Fe5B2P [I4/mcm, no. 140] by DFT (PBEsol) -> V/N 9 Å³/atom; vs measured: volume = 9.70 Å³/atom (diffraction)
HfNi3PtSi [P3m1, no. 156] by DFT (PBEsol) -> V/N 13 Å³/atom
WMo [Cmmm], +1.6% biaxial strain in the (100) plane by DFT (PBEsol) -> V/N 16 Å³/atom
ReMoSe4 [P-6m2, no. 187] by rev-vdW-DF2 -> V/N 20 Å³/atom